DFT results

According to LAK, CuCaOS (Pmmm, #47) (remark: doubtful) has a density of states within about 0.2 eV of the Fermi energy of 0.198 states/eV per atom.
According to r²SCAN+SOC, Sn3SiGe4 (P3m1, #156) has a density of states within about 0.2 eV of the Fermi energy of 0.156 states/eV per atom.
According to rev-vdW-DF2, GeSi4C4Sn (P3m1) (remark: doubtful) has a density of states within about 0.2 eV of the Fermi energy of 0.191 states/eV per atom.
According to LDA+SOC, fcc gold has a density of states within about 0.2 eV of the Fermi energy of 0.311 states/eV per atom and an average electron speed at the Fermi level of 12.54 10⁵ m/s.
At the SCAN level, CuMgO2 (I41/amd, #141) shows a density of states within about 0.2 eV of the Fermi energy of 0.330 states/eV per atom.
According to PBE+D3(BJ), Pb3PSb (P3m1, #156) (under 2 GPa pressure) has a density of states within about 0.2 eV of the Fermi energy of 0.277 states/eV per atom.
At the revPBE level, Pd7Cu3 (C2) shows a density of states within about 0.2 eV of the Fermi energy of 1.273 states/eV per atom.
At the r²SCAN+rVV10 level, CrLaGe3 (P63/mmc, #194) (-2% (0001) biaxial strain) shows a density of states within about 0.2 eV of the Fermi energy of 0.372 states/eV per atom, a near-E_F spin polarization of 39.95 % and a maximum spin magnetic moment on a single atom of 2.409 Bohr magnetons. In experiments on unstrained CrLaGe3 (hexagonal BaNiO3-type, P63/mmc), the ordered moment is 1.22 μB (for Cr, neutron diffraction).
According to LAK, Z phase (CrNbN) (+2.4% (001) biaxial strain) has a density of states within about 0.2 eV of the Fermi energy of 0.422 states/eV per atom.
According to revTPSS, 1T-TiLiSe2 (P-3m1, #164) has a density of states within about 0.2 eV of the Fermi energy of 0.575 states/eV per atom and an average electron speed at the Fermi level of 3.421 10⁵ m/s.
According to PBE+D3(BJ), SnSTe (P-3m1) has a density of states within about 0.2 eV of the Fermi energy of 0.410 states/eV per atom.
According to LDA, La2MgGe2 (P4/mbm, #127) (uniaxial [110] strain of -2%) has a density of states within about 0.2 eV of the Fermi energy of 0.400 states/eV per atom.